{"compound": "triclinic bismuth niobate", "method": "GGA-PBEsol", "density [g/cm³]": 7.511, "mean distance to the nearest neighbour [Å]": 1.982, "lattice constant a [Å]": 5.518, "lattice constant b [Å]": 7.638, "lattice constant c [Å]": 7.851, "shortest distance from Bi to another atom [Å]": 2.197, "measured": "a = 7.61, b = 5.536, c = 7.919 Å (powder X-ray diffraction, on the paper's own axes); BiNbO4 (phase not stated): density 7.297 g/cm³ (from XRD lattice parameters)"}
{"compound": "CaC2-type barium peroxide", "system": "+1.6% biaxial strain in the (100) plane", "method": "GGA-PBEsol", "density [g/cm³]": 5.736, "mean distance to the nearest neighbour [Å]": 1.885, "shortest distance from O to its first shell of neighbours [Å]": 1.482, "longest distance from O to its first shell of neighbours [Å]": 1.482, "strain normal to the (100) plane [%]": -1.211, "measured": "unstrained BaO2 (tetragonal, I4/mmm): density 5.43 g/cm³"}
{"compound": "ScBiIn2O6", "space_group": "P-3m1", "method": "GGA-PBEsol", "density [g/cm³]": 6.872, "mean distance to the nearest neighbour [Å]": 2.143, "lattice constant a [Å]": 3.593, "lattice constant c [Å]": 12.53, "mean distance from the Sc site to its 6 nearest neighbours [Å]": 2.238}
{"compound": "tetragonal molybdenum monoarsenide", "space_group": "I41md", "method": "GGA-PBEsol", "density [g/cm³]": 8.918, "mean distance to the nearest neighbour [Å]": 2.536, "lattice constant a [Å]": 3.327, "lattice constant c [Å]": 11.50, "mean distance from the Mo site to its 6 nearest neighbours [Å]": 2.539}
{"compound": "tetragonal YGe2NbO8", "space_group": "I-4", "method": "GGA-PBEsol", "density [g/cm³]": 5.971, "mean distance to the nearest neighbour [Å]": 1.851, "lattice constant a [Å]": 4.868, "lattice constant c [Å]": 10.68}
{"compound": "BaCaAl8", "space_group": "Cmmm", "method": "GGA-PBE", "density [g/cm³]": 2.897, "mean distance to the nearest neighbour [Å]": 2.810, "lattice constant a [Å]": 6.304, "lattice constant b [Å]": 11.30, "lattice constant c [Å]": 6.329, "mean distance from the Ca site to its 16 nearest neighbours [Å]": 3.508}
{"compound": "trigonal MgZn2O3", "space_group": "P-3m1", "method": "GGA-PBEsol", "density [g/cm³]": 5.845, "mean distance to the nearest neighbour [Å]": 2.119, "lattice constant a [Å]": 3.012, "lattice constant c [Å]": 7.344, "shortest distance from Zn to another atom [Å]": 2.134}
{"compound": "monoclinic LaSc2AlN4", "space_group": "P2/m", "method": "GGA-PBE", "density [g/cm³]": 5.013, "mean distance to the nearest neighbour [Å]": 2.204, "lattice constant a [Å]": 5.785, "lattice constant b [Å]": 3.224, "lattice constant c [Å]": 5.975, "β of the conventional cell [°]": 112.1}
{"compound": "cubic CsMo2Se6", "space_group": "Fd-3m", "method": "GGA-PBE", "density [g/cm³]": 4.520, "mean distance to the nearest neighbour [Å]": 2.684, "lattice constant a [Å]": 13.29, "mean distance from the Mo site to its 6 nearest neighbours [Å]": 2.505}
{"compound": "tetragonal ordered Hf0.5Zr0.5S2", "space_group": "I41/a", "method": "GGA-PBE", "density [g/cm³]": 5.270, "mean distance to the nearest neighbour [Å]": 2.488, "lattice constant a [Å]": 6.231, "lattice constant c [Å]": 12.92, "mean distance from the S site to its 2 nearest neighbours [Å]": 2.545}
{"compound": "HgIn2Te4", "space_group": "Aem2", "method": "r²SCAN", "density [g/cm³]": 6.143, "mean distance to the nearest neighbour [Å]": 2.805, "lattice constant a [Å]": 8.989, "lattice constant b [Å]": 8.995, "lattice constant c [Å]": 12.58, "measured": "HgIn2Te4 (defect chalcopyrite (uncertain), I-4): density 6.3 g/cm³"}
{"compound": "TiMoSe4", "space_group": "P-6m2", "method": "PBE+D3(BJ)", "density [g/cm³]": 6.271, "mean distance to the nearest neighbour [Å]": 2.540, "lattice constant a [Å]": 3.356, "lattice constant c [Å]": 12.48, "mean distance from the Mo site to its 6 nearest neighbours [Å]": 2.542}
{"compound": "tetragonal Li5MoNAs2", "space_group": "P4/mmm", "method": "r²SCAN", "density [g/cm³]": 4.022, "mean distance to the nearest neighbour [Å]": 2.225, "lattice constant a [Å]": 5.546, "lattice constant c [Å]": 3.953, "mean distance from the Mo site to its 2 nearest neighbours [Å]": 1.976}
{"compound": "Hf3Nb2Se10", "space_group": "I4/mmm", "method": "r²SCAN", "density [g/cm³]": 7.440, "mean distance to the nearest neighbour [Å]": 2.788, "lattice constant a [Å]": 4.574, "lattice constant c [Å]": 32.24, "mean distance from the Se site to its first shell of neighbours [Å]": 3.032}
{"compound": "rhombohedral SnPbSSe", "space_group": "R3m", "method": "r²SCAN", "density [g/cm³]": 6.677, "mean distance to the nearest neighbour [Å]": 2.918, "lattice constant a [Å]": 4.236, "mean distance from the Pb site to its 6 nearest neighbours [Å]": 3.041}
{"compound": "La2FeAlO6", "space_group": "Fm-3m", "method": "GGA-PBEsol", "density [g/cm³]": 7.078}
{"compound": "cubic ordered Al0.75In0.25P", "space_group": "P-43m", "system": "+1% biaxial strain in the (001) plane", "method": "GGA-PBEsol", "density [g/cm³]": 3.049, "mean distance to the nearest neighbour [Å]": 2.402, "shortest distance from Al to its first shell of neighbours [Å]": 2.385, "longest distance from Al to its first shell of neighbours [Å]": 2.386, "strain normal to the (001) plane [%]": -1.070}
{"compound": "SrMnOsO4", "space_group": "I4mm", "method": "GGA-PBEsol", "density [g/cm³]": 7.463, "mean distance to the nearest neighbour [Å]": 1.979, "lattice constant a [Å]": 3.823, "lattice constant c [Å]": 12.08, "mean distance from the Mn site to its first shell of neighbours [Å]": 1.939}
{"compound": "rhombohedral ordered HgS0.6Te0.4", "space_group": "R3m", "method": "GGA-PBE", "density [g/cm³]": 7.320, "mean distance to the nearest neighbour [Å]": 2.641, "lattice constant a [Å]": 4.419, "lattice constant c [Å]": 54.49, "mean distance from the Hg site to its 4 nearest neighbours [Å]": 2.718}
{"compound": "cubic ScBa2BiO6", "space_group": "Fm-3m", "system": "P4/mmm order with 100% unlike pairs", "method": "r²SCAN", "density [g/cm³]": 7.006, "mean distance to the nearest neighbour [Å]": 2.272, "lattice constant a [Å]": 8.397}
{"compound": "orthorhombic ordered Cd0.5Hg0.5S", "space_group": "Pmn21", "method": "GGA-PBE", "density [g/cm³]": 5.917, "mean distance to the nearest neighbour [Å]": 2.573, "lattice constant a [Å]": 4.221, "lattice constant b [Å]": 7.291, "lattice constant c [Å]": 6.878, "mean distance from the S site to its 4 nearest neighbours [Å]": 2.581}
{"compound": "rhombohedral ordered Si0.5Ge0.5", "space_group": "R3m", "method": "GGA-PBEsol", "density [g/cm³]": 3.941, "mean distance to the nearest neighbour [Å]": 2.395, "lattice constant a [Å]": 3.912, "lattice constant c [Å]": 86.48, "mean distance from the Ge site to its 4 nearest neighbours [Å]": 2.398}
{"compound": "Mg4S3Te", "space_group": "P3m1", "method": "GGA-PBEsol", "density [g/cm³]": 2.677, "mean distance to the nearest neighbour [Å]": 2.481, "lattice constant a [Å]": 4.139, "lattice constant c [Å]": 13.42, "mean distance from the Mg site to its 4 nearest neighbours [Å]": 2.536}
{"compound": "Ti3Zn", "space_group": "Pm-3m", "method": "GGA-PBEsol", "density [g/cm³]": 5.591, "mean distance to the nearest neighbour [Å]": 2.800, "lattice constant a [Å]": 3.959, "mean distance from the Ti site to its 12 nearest neighbours [Å]": 2.800}
{"compound": "cubic spinel zinc indate", "system": "-1% uniaxial strain along [110]", "method": "GGA-PBEsol", "density [g/cm³]": 6.714, "mean distance to the nearest neighbour [Å]": 2.064, "shortest distance from O to its first shell of neighbours [Å]": 2.016, "longest distance from O to its first shell of neighbours [Å]": 2.187, "mean transverse strain [%]": 0.316}
{"compound": "tetragonal Cd7Al", "space_group": "P4/mmm", "method": "r²SCAN", "density [g/cm³]": 7.934, "mean distance to the nearest neighbour [Å]": 3.083, "lattice constant a [Å]": 4.398, "lattice constant c [Å]": 8.808, "mean distance from the Al site to its 12 nearest neighbours [Å]": 3.086}
{"compound": "γ-vanadium dihydride", "space_group": "Fm-3m", "method": "GGA-PBEsol", "density [g/cm³]": 4.875, "mean distance to the nearest neighbour [Å]": 1.803, "lattice constant a [Å]": 4.163, "mean distance from the V site to its 8 nearest neighbours [Å]": 1.803, "measured": "density 4.51 g/cm³, a = 4.24 Å (γ, fcc dihydride)"}
{"compound": "maslovite (PtBiTe)", "system": "-0.5% biaxial strain in the (001) plane", "method": "GGA-PBE", "density [g/cm³]": 11.46, "mean distance to the nearest neighbour [Å]": 2.779, "shortest distance from Bi to its first shell of neighbours [Å]": 2.819, "longest distance from Bi to its first shell of neighbours [Å]": 3.016, "strain normal to the (001) plane [%]": 0.442, "measured": "unstrained PtBiTe (maslovite, Pa-3): density 11.81 g/cm³ (calculated from X-ray cell)"}
{"compound": "triclinic MgCdZn2O4", "space_group": "P1", "system": "P1 order with 60% unlike pairs", "method": "GGA-PBE", "density [g/cm³]": 5.144, "mean distance to the nearest neighbour [Å]": 2.016, "lattice constant a [Å]": 6.376, "lattice constant b [Å]": 6.756, "lattice constant c [Å]": 7.984}
{"compound": "orthorhombic ZrTa3Si4", "space_group": "Pmm2", "method": "GGA-PBEsol", "density [g/cm³]": 9.596, "mean distance to the nearest neighbour [Å]": 2.642, "lattice constant a [Å]": 3.386, "lattice constant b [Å]": 7.892, "lattice constant c [Å]": 4.834, "mean distance from the Ta site to its first shell of neighbours [Å]": 2.851}
{"compound": "monoclinic Pb3SnTi2O9", "space_group": "Pm", "method": "GGA-PBEsol", "density [g/cm³]": 8.406, "mean distance to the nearest neighbour [Å]": 2.031, "lattice constant a [Å]": 5.716, "lattice constant b [Å]": 3.959, "lattice constant c [Å]": 8.904, "β of the conventional cell [°]": 106.1}
{"compound": "hexagonal ZrCrN2", "space_group": "P-6m2", "method": "GGA-PBE", "remark": "not the ground state", "density [g/cm³]": 5.570, "mean distance to the nearest neighbour [Å]": 2.122, "lattice constant a [Å]": 3.675, "lattice constant c [Å]": 4.364, "mean distance from the Cr site to its 5 nearest neighbours [Å]": 2.146}